Ti5NbO12 in C2/m was studied in DFT (r2SCAN) (remark: the magnetic order is undecided), where its largest site-resolved magnetic moment equals 0.13 μ_B, its saturation magnetic polarisation J_s equals 0.06 T, its magnitude of the spin polarization at the Fermi level equals 75 % and its energy of the lowest non-ferromagnetic order relative to the ferromagnetic state equals 2 meV per magnetic atom.
MgMnO3 in R-3 was studied in hybrid DFT (HSE06), where its largest site-resolved magnetic moment equals 2.60 μ_B, its saturation magnetic polarisation J_s equals 0.00 T and its energy of the lowest non-ferromagnetic order relative to the ferromagnetic state equals -2 meV per magnetic atom. As measured, it has an ordered moment of 2.527 μB (for Mn, 3 K, powder neutron diffraction).
Within DFT (r2SCAN), FeCo4Ni7 in P-1 is found to have a largest site-resolved magnetic moment of 3.06 μ_B, a saturation magnetic polarisation J_s of 1.39 T, a magnitude of the spin polarization at the Fermi level of 66 % and an energy of the lowest non-ferromagnetic order relative to the ferromagnetic state of 78 meV per magnetic atom.
Within r2SCAN+U+rVV10, Mn₅O₈ in C2/m is found to have a largest site-resolved magnetic moment of 4.09 μ_B, a saturation magnetic polarisation J_s of 0.00 T and an energy of the lowest non-ferromagnetic order relative to the ferromagnetic state of -3 meV per magnetic atom. Experiment gives it an ordered moment of 3.8 μB (for Mn, give or take 0.2, the largest of three sites, at 9 K, by neutron diffraction, on a powder).
Within DFT (r2SCAN), CoMnO₃ in R3̄ is found to have a largest site-resolved magnetic moment of 2.47 μ_B, a saturation magnetic polarisation J_s of 0.00 T and an energy of the lowest non-ferromagnetic order relative to the ferromagnetic state of -110 meV per magnetic atom. In experiments on it, the saturation magnetisation is 0.161 T (ilmenite, 298 K).
Within DFT (r2SCAN), Pr₂Co₃RuSi₄ in P4̄m2 (remark: 4f moments left out; the magnetic order is undecided) is found to have a largest site-resolved magnetic moment of 0.84 μ_B, a saturation magnetic polarisation J_s of 0.00 T, a magnitude of the spin polarization at the Fermi level of 0.00 % and an energy of the lowest non-ferromagnetic order relative to the ferromagnetic state of -4 meV per magnetic atom.
Within DFT (r2SCAN), Li5Fe3Ti2O10 in P1 is found to have a largest site-resolved magnetic moment of 3.61 μ_B, a saturation magnetic polarisation J_s of 0.00 T and an energy of the lowest non-ferromagnetic order relative to the ferromagnetic state of -26 meV per magnetic atom.
AgFe₂Mo₃O₁₂ in P1̄ was studied in r2SCAN+U, where its largest site-resolved magnetic moment equals 4.01 μ_B, its saturation magnetic polarisation J_s equals 0.00 T and its energy of the lowest non-ferromagnetic order relative to the ferromagnetic state equals -3 meV per magnetic atom. Experiment gives AgFe2Mo3O12 (P-1) an ordered moment of 4.62 μB (triclinic, alpha-NaFe2(MoO4)3 type, for Fe, 5 K, neutron powder diffraction).
Mn₄Sb₃As in P6̄m2 was studied in DFT (r2SCAN), where its largest site-resolved magnetic moment equals 3.91 μ_B, its saturation magnetic polarisation J_s equals 1.06 T, its magnitude of the spin polarization at the Fermi level equals 8 % and its energy of the lowest non-ferromagnetic order relative to the ferromagnetic state equals 11 meV per magnetic atom.
α-K₂AgF₄ was studied in DFT (r2SCAN) (remark: the magnetic order is undecided), where its largest site-resolved magnetic moment equals 0.57 μ_B, its saturation magnetic polarisation J_s equals 0.09 T and its energy of the lowest non-ferromagnetic order relative to the ferromagnetic state equals 0.0 meV per magnetic atom.
Within DFT (r2SCAN), CaNi₃ in R3̄m (remark: the magnetic order is undecided) is found to have a largest site-resolved magnetic moment of 0.51 μ_B, a saturation magnetic polarisation J_s of 0.22 T, a magnitude of the spin polarization at the Fermi level of 53 % and an energy of the lowest non-ferromagnetic order relative to the ferromagnetic state of 3 meV per magnetic atom.
Ni₂GeO₄ in Fd3̄m was studied in hybrid DFT (HSE06), where its largest site-resolved magnetic moment equals 1.71 μ_B, its saturation magnetic polarisation J_s equals 0.00 T and its energy of the lowest non-ferromagnetic order relative to the ferromagnetic state equals -2 meV per magnetic atom. In the lab, Ni2GeO4 (Fd-3m) shows an ordered moment of 2.2 μB (cubic, for Ni, 4.2 K).
Within DFT (r2SCAN), Ti2Mn3Si in P63/mmc (remark: the magnetic order is undecided) is found to have a largest site-resolved magnetic moment of 2.35 μ_B, a saturation magnetic polarisation J_s of 0.17 T and a magnitude of the spin polarization at the Fermi level of 19 %.
BaCrF₅ in P2₁2₁2₁ was studied in r2SCAN+U, where its largest site-resolved magnetic moment equals 2.38 μ_B, its saturation magnetic polarisation J_s equals 0.00 T and its energy of the lowest non-ferromagnetic order relative to the ferromagnetic state equals -1 meV per magnetic atom.
Within r2SCAN+U, CaLaFeWO₆ in Pc is found to have a largest site-resolved magnetic moment of 3.41 μ_B, a saturation magnetic polarisation J_s of 0.28 T and an energy of the lowest non-ferromagnetic order relative to the ferromagnetic state of -41 meV per magnetic atom.
Within DFT (r2SCAN), Fe3Sn4 in C2/m is found to have a largest site-resolved magnetic moment of 2.66 μ_B, a saturation magnetic polarisation J_s of 0.00 T, a magnitude of the spin polarization at the Fermi level of 0.00 % and an energy of the lowest non-ferromagnetic order relative to the ferromagnetic state of -19 meV per magnetic atom.
Within DFT (r2SCAN), Fe₅Co₆Si in Immm is found to have a largest site-resolved magnetic moment of 3.14 μ_B, a saturation magnetic polarisation J_s of 2.18 T, a magnitude of the spin polarization at the Fermi level of 5 % and an energy of the lowest non-ferromagnetic order relative to the ferromagnetic state of 157 meV per magnetic atom.
Within DFT (r2SCAN), Mn2FeGe3 in Cmmm is found to have a largest site-resolved magnetic moment of 2.44 μ_B, a saturation magnetic polarisation J_s of 0.81 T, a magnitude of the spin polarization at the Fermi level of 6 % and an energy of the lowest non-ferromagnetic order relative to the ferromagnetic state of 8 meV per magnetic atom.
Within DFT (r2SCAN), A15 Nb3Sn in Pm-3n (remark: the magnetic order is undecided) is found to have a largest site-resolved magnetic moment of 0.10 μ_B, a saturation magnetic polarisation J_s of 0.08 T, a magnitude of the spin polarization at the Fermi level of 19 % and an energy of the lowest non-ferromagnetic order relative to the ferromagnetic state of 2 meV per magnetic atom.
K2LiMnH6 in Fm-3m was studied in DFT (r2SCAN), where its largest site-resolved magnetic moment equals 1.69 μ_B and its saturation magnetic polarisation J_s equals 0.20 T.
NiP4O11 in P21/c was studied in r2SCAN+U+rVV10 (remark: the magnetic order is undecided), where its largest site-resolved magnetic moment equals 1.75 μ_B, its saturation magnetic polarisation J_s equals 0.12 T and its energy of the lowest non-ferromagnetic order relative to the ferromagnetic state equals 0.0 meV per magnetic atom.
MnB in Cmcm was studied in DFT (r2SCAN), where its largest site-resolved magnetic moment equals 2.16 μ_B, its saturation magnetic polarisation J_s equals 1.46 T, its magnitude of the spin polarization at the Fermi level equals 8 % and its energy of the lowest non-ferromagnetic order relative to the ferromagnetic state equals 5 meV per magnetic atom. Experiment gives it a saturation moment per atom of 0.77 μB (10 K, vibrating-sample magnetometry).
ScMn₆AlGe₅ in P6̄m2 was studied in DFT (r2SCAN), where its largest site-resolved magnetic moment equals 2.46 μ_B, its saturation magnetic polarisation J_s equals 0.82 T, its magnitude of the spin polarization at the Fermi level equals 51 % and its energy of the lowest non-ferromagnetic order relative to the ferromagnetic state equals 6.2 meV per magnetic atom.
Within DFT (r2SCAN), kusachiite (Bi₂CuO₄) is found to have a largest site-resolved magnetic moment of 0.62 μ_B, a saturation magnetic polarisation J_s of 0.00 T and an energy of the lowest non-ferromagnetic order relative to the ferromagnetic state of -11 meV per magnetic atom. In the lab, it shows an ordered moment of 0.63 μB (for Cu, very low temperature).
Within r2SCAN+U, Ba3Cr2MoO9 in P63/mmc is found to have a largest site-resolved magnetic moment of 2.30 μ_B, a saturation magnetic polarisation J_s of 0.00 T and an energy of the lowest non-ferromagnetic order relative to the ferromagnetic state of -68 meV per magnetic atom.
Ca2Ru2O7 in Fd-3m was studied in hybrid DFT (HSE06), where its largest site-resolved magnetic moment equals 1.54 μ_B, its saturation magnetic polarisation J_s equals 0.00 T and its energy of the lowest non-ferromagnetic order relative to the ferromagnetic state equals -63 meV per magnetic atom.
SrIrO₄ in C2/c was studied in DFT (r2SCAN), where its largest site-resolved magnetic moment equals 0.92 μ_B, its saturation magnetic polarisation J_s equals 0.00 T and its energy of the lowest non-ferromagnetic order relative to the ferromagnetic state equals -146 meV per magnetic atom.
Mn3Fe13 in Amm2 was studied in DFT (r2SCAN), where its largest site-resolved magnetic moment equals 3.53 μ_B, its saturation magnetic polarisation J_s equals 2.21 T, its magnitude of the spin polarization at the Fermi level equals 47 % and its energy of the lowest non-ferromagnetic order relative to the ferromagnetic state equals -9 meV per magnetic atom.
CeIr2 in Fd-3m was studied in DFT (r2SCAN) (remark: the magnetic order is undecided), where its largest site-resolved magnetic moment equals 0.36 μ_B, its saturation magnetic polarisation J_s equals 0.08 T, its magnitude of the spin polarization at the Fermi level equals 4 % and its energy of the lowest non-ferromagnetic order relative to the ferromagnetic state equals 3 meV per magnetic atom.
Within r2SCAN+U, KNa₂FeO₃ in Pnma is found to have a largest site-resolved magnetic moment of 3.65 μ_B, a saturation magnetic polarisation J_s of 0.00 T and an energy of the lowest non-ferromagnetic order relative to the ferromagnetic state of -164 meV per magnetic atom.
Ti3Ir3Al2 in P4/mmm was studied in DFT (r2SCAN), where its largest site-resolved magnetic moment equals 0.68 μ_B, its saturation magnetic polarisation J_s equals 0.00 T, its magnitude of the spin polarization at the Fermi level equals 0.00 % and its energy of the lowest non-ferromagnetic order relative to the ferromagnetic state equals -12 meV per magnetic atom.
MnP-type CoAs was studied in DFT (r2SCAN), where its largest site-resolved magnetic moment equals 0.38 μ_B, its saturation magnetic polarisation J_s equals 0.15 T, its magnitude of the spin polarization at the Fermi level equals 47 % and its energy of the lowest non-ferromagnetic order relative to the ferromagnetic state equals 11.1 meV per magnetic atom.